Calculated properties

When In4S3 (Pnnm) is calculated with hybrid DFT (HSE06), the computed minimum direct band gap is 1.05 eV.
When Al2Ge2O7 (C2/c) is calculated with hybrid DFT (HSE06), the computed minimum direct band gap is 5.69 eV and the computed band-gap energy (incl. SOC) is 5.69 eV.
When ordered In0.75Al0.25P (P-43m, #215) is calculated with hybrid DFT (HSE06), the computed minimum direct band gap is 2.07 eV. As measured, In0.75Al0.25P (alloy, P63mc) has a band gap of 2.05 eV (nanostructure, 300 K, cathodoluminescence).
When α-strontium aluminate is calculated with r²SCAN0, the computed minimum direct band gap is 7.21 eV, the density ρ is 3.61 g/cm3 and the signed distance to the hull of all other phases (positive above) is -6 meV/atom. Experiment gives it a band gap of 6.5 eV.
When kesterite Ag2ZnGeS4 (I-4, #82) is calculated with hybrid DFT (HSE06), the computed minimum direct band gap is 2.17 eV, the density ρ is 4.59 g/cm3 and the signed distance to the hull of all other phases (positive above) is -19 meV/atom. As measured, Ag2ZnGeS4 (tetragonal) has a density of 4.6799 g/cm³ (calculated from X-ray lattice parameters). As measured, Ag2ZnGeS4 (tetragonal, I-42m) has a band gap of 2.5 eV.
We ran hybrid DFT (HSE06) on Ac2 Mn1 O5 (Pnma, #62) and found that its computed minimum direct band gap is 4.00 eV.
When ordered AgTe0.5S1.5 (Cc, #9) is calculated with hybrid DFT (HSE06), the computed minimum direct band gap is 1.67 eV.
When Al2 Mg1 O8 Si2 (P-1, #2) is calculated with hybrid DFT (HSE06), the computed minimum direct band gap is 6.66 eV.
We ran hybrid DFT (HSE06) on Cd4TeS3 (R3m) and found that its computed minimum direct band gap is 0.66 eV.
We ran hybrid DFT (HSE06) on O4 Sb1 Tb1 (P-1, #2) (remark: 4f levels left out) and found that its computed minimum direct band gap is 4.50 eV and its computed band-gap energy (incl. SOC) is 4.40 eV.
We ran hybrid DFT (HSE06) on Mg1 O4 Te1 (P21/c, #14) and found that its computed minimum direct band gap is 3.35 eV.
We ran DFT (r2SCAN) on K2 S3 Th1 (C2/m, #12) and found that its computed minimum direct band gap is 3.45 eV.
We ran hybrid DFT (HSE06) on C3 Ge3 In1 N1 (Pm, #6) and found that its computed minimum direct band gap is 3.16 eV and its computed band-gap energy (incl. SOC) is 2.69 eV.
When cerussite (PbCO3) (Pnma) is calculated with hybrid DFT (HSE06), the computed minimum direct band gap is 4.90 eV, the density ρ is 6.45 g/cm3 and the signed distance to the hull of all other phases (positive above) is -76 meV/atom. When it is measured, the band gap is 4.4 eV and the density is 6.55 g/cm³ (cerussite, aragonite type, specific gravity).
We ran hybrid DFT (HSE06) on Au2 B1 Ga1 S4 (I-4, #82) and found that its computed minimum direct band gap is 1.78 eV.
We ran PBE0 on Cs1 F6 La1 Pb1 (P3, #143) and found that its computed minimum direct band gap is 7.38 eV, its density ρ is 6.26 g/cm3 and its signed distance to the hull of all other phases (positive above) is 30 meV/atom.
We ran hybrid DFT (HSE06) on half-Heusler NbRuSb (F-43m, #216) and found that its computed minimum direct band gap is 2.32 eV, its density ρ is 9.13 g/cm3 and its signed distance to the hull of all other phases (positive above) is -222 meV/atom.
We ran hybrid DFT (HSE06) on Be1 Ga2 O4 (R-3, #148) and found that its computed minimum direct band gap is 5.00 eV.
We ran DFT (r2SCAN) on pyrochlore cadmium pyroantimonate and found that its computed minimum direct band gap is 1.44 eV.
We ran HSEsol on MgGeAs2 (magnesium germanium arsenide) (I-42d, #122) and found that its computed minimum direct band gap is 1.58 eV, its computed band-gap energy (incl. SOC) is 1.51 eV, its density ρ is 4.24 g/cm3 and its signed distance to the hull of all other phases (positive above) is 12 meV/atom.
We ran hybrid DFT (HSE06) on Ag1 Al2 Cu1 Te4 (I-4, #82) and found that its computed minimum direct band gap is 2.08 eV and its computed band-gap energy (incl. SOC) is 1.86 eV.
When Ag1 As1 Mo1 O6 (P212121, #19) is calculated with hybrid DFT (HSE06), the computed minimum direct band gap is 3.39 eV and the computed band-gap energy (incl. SOC) is 3.26 eV.
When Ag1 K5 O2 S1 (P4/mmm, #123) is calculated with hybrid DFT (HSE06), the computed minimum direct band gap is 2.98 eV.
When Cl6 Cr1 Cs2 K1 (Fm-3m, #225) is calculated with hybrid DFT (HSE06), the computed minimum direct band gap is 4.18 eV, the density ρ is 3.04 g/cm3 and the signed distance to the hull of all other phases (positive above) is -1 meV/atom.
We ran hybrid DFT (HSE06) on La1 O6 Ru1 Sr1 Zn1 (Pc, #7) and found that its computed minimum direct band gap is 2.79 eV.
We ran hybrid DFT (HSE06) on Ga1 Ge1 O3 (P-31m, #162) and found that its computed minimum direct band gap is 4.00 eV, its computed band-gap energy (incl. SOC) is 3.91 eV, its density ρ is 5.08 g/cm3 and its signed distance to the hull of all other phases (positive above) is 33 meV/atom.
When CoNbO4 (I41md) is calculated with hybrid DFT (HSE06), the computed minimum direct band gap is 3.47 eV.
We ran hybrid DFT (HSE06) on ordered Mg0.5Hg0.5Se (I-42d, #122) and found that its computed minimum direct band gap is 1.66 eV and its computed band-gap energy (incl. SOC) is 1.54 eV.
When As1 Cd1 Cu1 H1 O5 (Pnma, #62) is calculated with r²SCAN+U, the computed minimum direct band gap is 2.16 eV.
We ran hybrid DFT (HSE06) on weberite-type La3TaO7 (Cmcm) and found that its computed minimum direct band gap is 5.13 eV. Measurements on it find a band gap of 4.6 eV (orthorhombic weberite).
When Be2 Cu1 Ga1 Se4 (I-4, #82) is calculated with hybrid DFT (HSE06), the computed minimum direct band gap is 2.47 eV, the computed band-gap energy (incl. SOC) is 2.37 eV, the density ρ is 5.00 g/cm3 and the signed distance to the hull of all other phases (positive above) is 19 meV/atom.
When Ag1 Ga1 Mg1 Te3 (C2221, #20) is calculated with hybrid DFT (HSE06), the computed minimum direct band gap is 1.78 eV and the computed band-gap energy (incl. SOC) is 1.55 eV.